First-principles data

compound  symmetry  theory  result  observed
zinc-blende MnTe  -  r2SCAN+rVV10 and PBEsol+U  elastic stiffness constant C<sub>11</sub> 52.3 GPa; elastic stiffness constant C<sub>12</sub> 37.4 GPa; elastic stiffness constant C<sub>44</sub> 15.5 GPa  MnTe (F-43m): C11 50 GPa (film, Brillouin light scattering), C12 31 GPa (film, Brillouin light scattering), C44 14.7 GPa (film, Brillouin light scattering)
In5As3S3  Pmm2  r2SCAN+rVV10 and r2SCAN  elastic stiffness constant C<sub>11</sub> 83.3 GPa; elastic stiffness constant C<sub>12</sub> 12.3 GPa; elastic stiffness constant C<sub>13</sub> 26.3 GPa; elastic stiffness constant C<sub>22</sub> 76.5 GPa; elastic stiffness constant C<sub>23</sub> 26.2 GPa; elastic stiffness constant C<sub>33</sub> 46.8 GPa  -
Na<sub>3</sub>VO<sub>4</sub>·3H<sub>2</sub>O  R3, rhombohedral  r2SCAN meta-GGA  elastic stiffness constant C<sub>11</sub> 77.4 GPa; elastic stiffness constant C<sub>12</sub> 27.3 GPa; elastic stiffness constant C<sub>13</sub> 30.1 GPa; elastic stiffness constant C<sub>33</sub> 95.8 GPa; elastic stiffness constant C<sub>44</sub> 28.4 GPa; elastic stiffness constant C<sub>14</sub> 1.9 GPa  -
CuC6N2H4SCl  Ima2  r2SCAN+rVV10 and r2SCAN  elastic stiffness constant C<sub>11</sub> 110 GPa; elastic stiffness constant C<sub>12</sub> 10.8 GPa; elastic stiffness constant C<sub>13</sub> 10.7 GPa; elastic stiffness constant C<sub>22</sub> 26.3 GPa; elastic stiffness constant C<sub>23</sub> 12.3 GPa; elastic stiffness constant C<sub>33</sub> 28.2 GPa  -
Be<sub>2</sub>SeS  P-4m2, tetragonal  r2SCAN meta-GGA  elastic stiffness constant C<sub>11</sub> 183 GPa; elastic stiffness constant C<sub>12</sub> 24.7 GPa; elastic stiffness constant C<sub>13</sub> 57.5 GPa; elastic stiffness constant C<sub>33</sub> 148 GPa; elastic stiffness constant C<sub>44</sub> 78.0 GPa; elastic stiffness constant C<sub>66</sub> 45.6 GPa  -
Sr<sub>2</sub>Zn<sub>2</sub>O<sub>2</sub>TeSe  P3m1, trigonal  r2SCAN meta-GGA  elastic stiffness constant C<sub>11</sub> 107 GPa; elastic stiffness constant C<sub>12</sub> 47.5 GPa; elastic stiffness constant C<sub>13</sub> 32.3 GPa; elastic stiffness constant C<sub>33</sub> 80.7 GPa; elastic stiffness constant C<sub>44</sub> 27.3 GPa; elastic stiffness constant C<sub>14</sub> 1.5 GPa  -
Sr2GeO4  Pna21  r2SCAN meta-GGA  elastic stiffness constant C<sub>44</sub> 44.1 GPa; elastic stiffness constant C<sub>55</sub> 35.2 GPa; elastic stiffness constant C<sub>66</sub> 45.8 GPa  -
MgZn4Te5  P3m1  r2SCAN+rVV10 and r2SCAN  elastic stiffness constant C<sub>11</sub> 78.8 GPa; elastic stiffness constant C<sub>12</sub> 36.4 GPa; elastic stiffness constant C<sub>13</sub> 27.7 GPa; elastic stiffness constant C<sub>33</sub> 97.1 GPa; elastic stiffness constant C<sub>44</sub> 16.3 GPa; elastic stiffness constant C<sub>14</sub> 0.2 GPa  -
FeGa<sub>2</sub>(PO<sub>4</sub>)<sub>3</sub>  C2, monoclinic  r2SCAN+U and HSE06  elastic stiffness constant C<sub>44</sub> 29.4 GPa; elastic stiffness constant C<sub>55</sub> 31.2 GPa; elastic stiffness constant C<sub>66</sub> 18.6 GPa; elastic stiffness constant C<sub>15</sub> 4.2 GPa; elastic stiffness constant C<sub>25</sub> -3.1 GPa; elastic stiffness constant C<sub>35</sub> -1.5 GPa  -
MgZn<sub>7</sub>O<sub>8</sub>  P3m1, trigonal  r2SCAN meta-GGA  elastic stiffness constant C<sub>11</sub> 208 GPa; elastic stiffness constant C<sub>12</sub> 126 GPa; elastic stiffness constant C<sub>13</sub> 111 GPa; elastic stiffness constant C<sub>33</sub> 212 GPa; elastic stiffness constant C<sub>44</sub> 39.6 GPa; elastic stiffness constant C<sub>14</sub> -0.3 GPa  -
CuGaSeS  Cc, monoclinic  r2SCAN meta-GGA  elastic stiffness constant C<sub>46</sub> 0.3 GPa  -
LiV<sub>2</sub>O<sub>5</sub>  Pmn2<sub>1</sub>, orthorhombic  r2SCAN+U and HSE06  elastic stiffness constant C<sub>44</sub> 20.9 GPa; elastic stiffness constant C<sub>55</sub> 43.9 GPa; elastic stiffness constant C<sub>66</sub> 20.7 GPa  -